DFT results

Within PBE, Sn₄Ge₃C [P4̄3m] is found to have an atomic volume of 26 Å^3/atom.

NbW₂MoS₈ [Pmm2] was studied in GFN1-xTB (tight binding), where its DOS within ~0.4 eV of E_F equals 0.317 states/eV per atom.

The (0001) surface plane of corundum-type In₂O₃ (film thickness 4.9 Å) was studied in PBE, where its surface formation energy equals 1.1 J m⁻².

Within PBE+D3(BJ), ordered SnAs₀.₂₅P₀.₇₅ [Pm3̄m] is found to have an atomic volume of 22 Å^3/atom.

A sheet of PbSe [Cmcm] (1 layer) was studied in rev-vdW-DF2, where its valence band maximum below the vacuum level equals 4.6 eV.

Experiment gives HfC (Fm-3m) a work function of 4.63 eV. Within PBEsol, the (001) surface of rock-salt HfC [Fm-3m] (7.0 Å film) is found to have an E_vac − E_F of 3.9 eV.

Within PBEsol, the (100) surface plane of CeZnSbO [P4/nmm] (film thickness 8.2 Å) is found to have a DOS within ~0.2 eV of E_F of 1.548 states/eV per atom, a spin polarization near E_F of 94.73 % and a maximum spin magnetic moment on a single atom of 0.874 μB.

Within PBE, a neutral Li interstitial in β-Sn₃N₄ (28 atoms/cell) is found to have a largest host-atom relaxation distance of 0.584 Å.

A neutral Ga self-interstitial in ScInGaN₃ [P3m1] (supercell size: 24 atoms, reference: pure elements) was studied in PBE, where its E_f equals 5.0 eV.

A substitutional Fe impurity at the Al site (next to 11 Al and 4 Pt) in PtCuAl₄ [Cmme] (sublattice concentration 1/24) was studied in PBE, where its cell parameter a equals 5.231 Å, its lattice constant b equals 8.593 Å, its unit cell dimension c equals 8.418 Å, its mean distance between the dopant and its 15 nearest neighbours equals 2.984 Å and its per-atom volume change ΔV/V_0 equals -0.475 %.

Within PBEsol+D3(BJ), a 2D sheet of ordered In₀.₅Ga₀.₅Se [P3̄m1] (4-layer stack) is found to have a valence band maximum below the vacuum level of 5.5 eV.

Within PBE+D3, the (112̄0) surface plane of ordered In₀.₅Ga₀.₅P₀.₅Sb₀.₅ [R3m] (film thickness 6.4 Å) is found to have an electron affinity (EA) of 4.5 eV.

Within MACE-MPA-0+D3(BJ) (machine-learned potential), a neutral Te vacancy defect in a sheet of ordered AlTe₀.₅Se₀.₅ (supercell size: 36 atoms, reference: pure elements) is found to have an E_f of 1.8 eV.

GaAlNAs [P3m1] was studied in PBE, where its cell parameter a equals 3.605 Å and its unit cell dimension c equals 12.01 Å.

Within GFN1-xTB (tight binding), ZrGeSi4N8 [F-43m] is found to have a K_0 of 204 GPa.

Within r2SCAN, the (101) surface of Hf2Si [I4/mcm] (10.0 Å film) is found to have a DOS within ~0.2 eV of E_F of 0.531 states/eV per atom.